First-principles data

formula; space group; system; experimental value; method; remark; volume [Å³ per atom]
NaCl2F; #123; -; -; LAK; -; 19.9
Sn3CdZn2O6; #156; -; -; PBEsol; -; 15.6
Si2CGe; #31; +2.4% strain applied along the [010] axis; -; r²SCAN; -; 14.9
K2CdSnBi2; #156; -; -; PET-MAD-S 1.6 (machine-learned potential); -; 40.3
LiTaPtZn; #216; -; -; r²SCAN; -; 14.5
beta-SrBr2; -; -; SrBr2 (P4/n): volume = 32.08 Å³/atom (diffraction); HSE06; -; 34.0
HfZrAg2Cu2Al2; P-4m2; -; -; PBEsol; -; 16.1
Y2Zn2Al4SiGe; Amm2; -; -; PET-OMat-S (machine-learned potential); -; 18.6
K3VO4; #121; (001)-plane biaxial strain: +1%; unstrained K3VO4 (I-42m): volume = 17.82 Å³/atom (diffraction); LDA; -; 18.7
Cd3ZnS2Se2; #160; -; -; PET-OMat-S (machine-learned potential); -; 26.4
Nb6RhGa; #200; -; -; HSE03; -; 17.0
BaPbLu4O8; Amm2; +1.5% biaxial strain in the (001) plane; -; CHGNet 0.3.0 (machine-learned potential); -; 15.1
ZnIn4Sb4S; #160; -; -; HISS; -; 31.8
SnGePb4; #156; -; -; PBEsol; -; 36.9
Zr2FeRh; #123; -; -; GAM; -; 17.6
Nb2AlSiGe; Imm2; -; -; BLYP; doubtful: it relaxed to a cell whose proportions differ from the given one's by over 8%; 17.2
Zr3TiS8; #1; -; -; PBEsol; -; 19.2
Mg3HgTe4; P-43m; +1.5% uniaxial strain along [001]; -; PBEsol; -; 33.7
Cd3MgS2Te2; R3m; -; -; r²SCAN; -; 29.5
Nb2InC; R3m; -; -; PBEsol; -; 15.4
CaY2Ru; #123; -; -; rMS-RPBEl; -; 29.1
LiHSe; Ama2; -; -; LDA; -; 16.5
HfZr2Ru3; #123; -3% strain applied along the [001] axis; -; AM05; -; 16.5
La2Ni2GeAs; #187; -; -; HSE06; -; 20.8
VPtGa2; #123; -; -; PET-OMat-S (machine-learned potential); -; 14.8
SnGeO4; #65; (001)-plane biaxial strain: +1.5%; -; PET-OMat-S+D3(BJ) (machine-learned potential); -; 11.2
NbAu4; #87; -; -; r²SCAN+SOC; -; 17.3
Ni2AuCd; #123; -; -; HSE06; -; 14.3
CaPdAl6; P4/mmm; -1.6% biaxial strain in the (001) plane; -; LAK; -; 19.2
Fr4Na4Te3Se; #107; -; -; PET-MAD-S 1.6 (machine-learned potential); -; 39.8
Pd2Pt3Ag4; Fmm2; -; -; EAM (force field); -; 15.3
β-Ga2O3; #12; (001)-plane biaxial strain: -3%; unstrained Ga2O3 (C2/m): volume = 10.44 Å³/atom (273 K, diffraction); PET-OMAD-S (machine-learned potential); -; 10.2